Compound & Space group & Case & experimental value & Functional & Result \\
\hline
ZrSe2 & P-3m1, no. 164 & uniaxially strained by -3% along [11-20] & unstrained ZrSe2 (CdI2 type (C6), P-3m1): a = 3.8, c = 6.19 Å; unstrained ZrSe2 (hexagonal, P-3m1): density 5.48 g/cm³ & PBE+D3(BJ) & unit-cell edge length a 3.721 Å; c 6.045 Å; ρ 5.815 g/cm^3; nearest-neighbor distance averaged over all atoms 2.668 Å; distance from zirconium to the closest atom in its first coordination shell 2.668 Å; largest Zr–ligand distance in the first coordination shell 2.686 Å \\
Li2WCr3O8 & Cmc21 & - & - & PBE+U & unit-cell edge length a 5.975 Å; length of lattice vector b 10.23 Å; c 9.675 Å \\
ScVAlAs & Pm & - & - & GGA-PBEsol & unit-cell edge length a 5.166 Å; length of lattice vector b 3.723 Å; c 6.779 Å; ρ 5.038 g/cm^3; nearest-neighbor distance averaged over all atoms 2.562 Å; β (conventional cell) 90.04 degrees \\
Na3CuO3 & P42/mnm & - & - & GGA-PBEsol & unit-cell edge length a 9.164 Å; c 4.436 Å; ρ 3.219 g/cm^3; nearest-neighbor distance averaged over all atoms 2.013 Å; distance from copper to the closest atom in its first coordination shell 1.823 Å; largest Cu–ligand distance in the first coordination shell 1.874 Å \\
Fe8Co7Ni & P4/mmm & -3% biaxial strain in the (001) plane & - & GGA-PBE & unit-cell edge length a 2.762 Å; c 23.80 Å; ρ 8.395 g/cm^3; nearest-neighbor distance averaged over all atoms 2.450 Å; distance from nickel to the closest atom in its first coordination shell 2.505 Å; largest Ni–ligand distance in the first coordination shell 2.505 Å \\
ordered Hf0.75Zr0.25O2 & I-42m, no. 121 & uniaxially strained by -3% along [001] & - & GGA-PBEsol & unit-cell edge length a 5.054 Å; c 9.976 Å; ρ 9.837 g/cm^3; nearest-neighbor distance averaged over all atoms 2.072 Å; distance from oxygen to the closest atom in its first coordination shell 2.069 Å; largest O–ligand distance in the first coordination shell 2.568 Å \\
CdZn5O6 & Cm, no. 8 & uniaxially strained by -2% along [100] & - & GGA-PBE & unit-cell edge length a 12.04 Å; length of lattice vector b 3.353 Å; c 8.004 Å; ρ 5.683 g/cm^3; nearest-neighbor distance averaged over all atoms 2.012 Å; distance from oxygen to the closest atom in its first coordination shell 1.971 Å \\
Ga3AlB2N6 & Cm, no. 8 & at 10 gigapascals & - & r²SCAN & unit-cell edge length a 10.98 Å; length of lattice vector b 2.935 Å; c 6.922 Å; ρ 5.271 g/cm^3; nearest-neighbor distance averaged over all atoms 1.682 Å; distance from aluminum to the closest atom in its first coordination shell 1.766 Å \\
Ga2Al2SiO8 & C2/m & - & - & r²SCAN & unit-cell edge length a 12.13 Å; length of lattice vector b 2.906 Å; c 9.174 Å; ρ 4.428 g/cm^3; nearest-neighbor distance averaged over all atoms 1.772 Å; β (conventional cell) 125.8 degrees \\
CaPbTi2O6 & P4/mmm, no. 123 & at 4 gigapascals & - & GGA-PBEsol & unit-cell edge length a 3.854 Å; c 7.716 Å; ρ 6.361 g/cm^3; nearest-neighbor distance averaged over all atoms 2.074 Å; distance from titanium to the closest atom in its first coordination shell 1.892 Å; largest Ti–ligand distance in the first coordination shell 1.967 Å \\
NiAs-type TiS & - & biaxial ε∥ = +1.5%, (0001) plane & unstrained TiS (P63/mmc): a = 3.299, c = 6.38 Å (diffraction); unstrained TiS (hexagonal, P63/mmc): density 4.46 g/cm³ (theoretical density) & DFT-LDA & unit-cell edge length a 3.231 Å; c 6.282 Å; ρ 4.674 g/cm^3; nearest-neighbor distance averaged over all atoms 2.438 Å; distance from titanium to the closest atom in its first coordination shell 2.438 Å; largest Ti–ligand distance in the first coordination shell 2.438 Å \\
ordered In0.5Al0.5P & P-4m2, no. 115 & biaxial ε∥ = +2%, (001) plane & - & GGA-PBEsol & unit-cell edge length a 4.091 Å; c 11.08 Å; ρ 3.650 g/cm^3; nearest-neighbor distance averaged over all atoms 2.452 Å; distance from aluminum to the closest atom in its first coordination shell 2.402 Å; largest Al–ligand distance in the first coordination shell 2.412 Å \\
HfMoSi & Pnma, no. 62 & biaxial ε∥ = +3%, (001) plane & - & GGA-PBEsol & unit-cell edge length a 7.109 Å; length of lattice vector b 3.559 Å; c 7.986 Å; ρ 9.947 g/cm^3; nearest-neighbor distance averaged over all atoms 2.598 Å; distance from silicon to the closest atom in its first coordination shell 2.518 Å \\
PbCdSeTe & R3m, no. 160 & - & - & r²SCAN & unit-cell edge length a 4.329 Å; c 21.20 Å; ρ 7.619 g/cm^3; nearest-neighbor distance averaged over all atoms 2.986 Å; distance from selenium to the closest atom in its first coordination shell 2.898 Å; largest Se–ligand distance in the first coordination shell 3.103 Å \\
ordered Ga0.75Al0.25N & Cm, no. 8 & biaxial ε∥ = +3%, (001) plane & - & GGA-PBE & unit-cell edge length a 10.90 Å; length of lattice vector b 3.287 Å; c 10.85 Å; ρ 5.104 g/cm^3; nearest-neighbor distance averaged over all atoms 1.958 Å; distance from nitrogen to the closest atom in its first coordination shell 1.920 Å \\
NbW2Mo & Pm, no. 6 & at 4 gigapascals & - & r²SCAN & unit-cell edge length a 2.750 Å; length of lattice vector b 4.491 Å; c 5.284 Å; ρ 14.38 g/cm^3; nearest-neighbor distance averaged over all atoms 2.745 Å; distance from molybdenum to the closest atom in its first coordination shell 2.743 Å \\
PtNi3GeSi3 & Pm, no. 6 & biaxial ε∥ = -1.2%, (010) plane & - & GGA-PBEsol & unit-cell edge length a 5.171 Å; length of lattice vector b 3.498 Å; c 5.671 Å; ρ 8.548 g/cm^3; nearest-neighbor distance averaged over all atoms 2.314 Å; distance from germanium to the closest atom in its first coordination shell 2.356 Å \\
InAl3O6 & R3 & R3 order with 50% unlike pairs & - & GGA-PBE & unit-cell edge length a 5.005 Å; c 13.46 Å; ρ 4.977 g/cm^3; nearest-neighbor distance averaged over all atoms 1.912 Å \\
Ni4ZnO5 & Immm, no. 71 & biaxial ε∥ = -0.75%, (001) plane & - & GGA-PBEsol & unit-cell edge length a 2.911 Å; length of lattice vector b 4.156 Å; c 14.76 Å; ρ 7.071 g/cm^3; nearest-neighbor distance averaged over all atoms 2.054 Å; distance from nickel to the closest atom in its first coordination shell 2.046 Å \\
MnAuAl4 & I422, no. 97 & uniaxially strained by +0.75% along [001] & - & GGA-PBE & unit-cell edge length a 6.161 Å; c 5.204 Å; ρ 6.051 g/cm^3; nearest-neighbor distance averaged over all atoms 2.630 Å; distance from manganese to the closest atom in its first coordination shell 2.602 Å; largest Mn–ligand distance in the first coordination shell 2.644 Å \\
HfTiN & Cmmm, no. 65 & biaxial ε∥ = -3%, (010) plane & - & GGA-PBE & unit-cell edge length a 6.825 Å; length of lattice vector b 7.678 Å; c 3.057 Å; ρ 9.965 g/cm^3; nearest-neighbor distance averaged over all atoms 2.106 Å; distance from nitrogen to the closest atom in its first coordination shell 2.047 Å \\
InCuO & Cmme & at 5 GPa & - & GGA-PBEsol & unit-cell edge length a 6.028 Å; length of lattice vector b 8.833 Å; c 3.323 Å; ρ 7.298 g/cm^3; nearest-neighbor distance averaged over all atoms 1.988 Å; distance from oxygen to the closest atom in its first coordination shell 1.836 Å \\
GaSb & - & - & a = 6.09 Å (single crystal, 300 K), density 5.6137 g/cm³ (single crystal, 298 K) & GGA-PBEsol & unit-cell edge length a 6.112 Å; ρ 5.570 g/cm^3; nearest-neighbor distance averaged over all atoms 2.647 Å; distance from gallium to the closest atom in its first coordination shell 2.647 Å; largest Ga–ligand distance in the first coordination shell 2.647 Å \\
W2MoReSe8 & P3m1, no. 156 & uniaxially strained by +1% along [1-100] & - & PBE+D3(BJ) & unit-cell edge length a 3.297 Å; c 25.30 Å; ρ 8.985 g/cm^3; nearest-neighbor distance averaged over all atoms 2.528 Å; distance from selenium to the closest atom in its first coordination shell 2.515 Å; largest Se–ligand distance in the first coordination shell 2.541 Å \\
WO3 & Pm-3m & +2.4% uniaxial strain along [111] & unstrained WO3 (P21/c): density 7.16 g/cm³ (crystalline, approximate); unstrained WO3 (Pm-3m): a = 3.772 Å (powder) & GGA-PBE & unit-cell edge length a 3.836 Å; ρ 6.823 g/cm^3; nearest-neighbor distance averaged over all atoms 1.918 Å; distance from tungsten to the closest atom in its first coordination shell 1.918 Å; largest W–ligand distance in the first coordination shell 1.918 Å; mean transverse strain ε_trans -0.866 % \\
Ta2O5 & Pmmn, no. 59 & uniaxially strained by -1.5% along [010] & unstrained Ta2O5 (phase not stated): density 7.93 g/cm³ (298 K) & GGA-PBE & unit-cell edge length a 3.892 Å; length of lattice vector b 12.91 Å; c 3.922 Å; ρ 7.449 g/cm^3; nearest-neighbor distance averaged over all atoms 1.903 Å; distance from oxygen to the closest atom in its first coordination shell 1.851 Å \\
Ba3Si6N2O12 & P-3, no. 147 & - & a = 7.5, c = 6.5 Å & r²SCAN & unit-cell edge length a 7.519 Å; c 6.488 Å; ρ 4.184 g/cm^3; nearest-neighbor distance averaged over all atoms 1.774 Å; distance from silicon to the closest atom in its first coordination shell 1.589 Å; largest Si–ligand distance in the first coordination shell 1.734 Å \\
Mn3Co3Sn2 & Amm2 & - & - & GGA-PBE & unit-cell edge length a 4.325 Å; length of lattice vector b 5.535 Å; c 9.248 Å; ρ 8.686 g/cm^3; nearest-neighbor distance averaged over all atoms 2.528 Å; distance from cobalt to the closest atom in its first coordination shell 2.451 Å \\
In3AlAs4 & R3m & - & - & GGA-PBEsol & unit-cell edge length a 4.234 Å; c 41.50 Å; ρ 5.190 g/cm^3; nearest-neighbor distance averaged over all atoms 2.565 Å; distance from indium to the closest atom in its first coordination shell 2.612 Å; largest In–ligand distance in the first coordination shell 2.647 Å \\
MnRuAs & P-62m, no. 189 & at 6 gigapascals & MnRuAs (P-62m) at ambient pressure: a = 6.516, c = 3.614 Å (diffraction) & GGA-PBEsol & unit-cell edge length a 6.385 Å; c 3.525 Å; ρ 9.244 g/cm^3; nearest-neighbor distance averaged over all atoms 2.467 Å \\
Ga4NPAs2 & I-4 & +2% biaxial strain in the (001) plane & - & GGA-PBEsol & unit-cell edge length a 5.437 Å; c 10.25 Å; ρ 5.191 g/cm^3; nearest-neighbor distance averaged over all atoms 2.166 Å; distance from phosphorus to the closest atom in its first coordination shell 2.355 Å; largest P–ligand distance in the first coordination shell 2.355 Å \\
ZnNSe3 & C2/m, no. 12 & - & - & PBE+D3(BJ) & unit-cell edge length a 5.914 Å; length of lattice vector b 10.21 Å; c 6.812 Å; ρ 5.393 g/cm^3; nearest-neighbor distance averaged over all atoms 2.027 Å; β (conventional cell) 108.7 degrees \\